DFT results

According to PBE+D3(BJ), orthorhombic ordered MoSe1.5Te0.5 (Pmm2) (ε_biax = -0.75% in the (010) plane) has a computed minimum vertical band gap of 0.820 eV. In the lab, MoSe1.5Te0.5 (alloy, P63/mmc) shows an optical gap of 1.42 eV (1 layer, photoluminescence peak).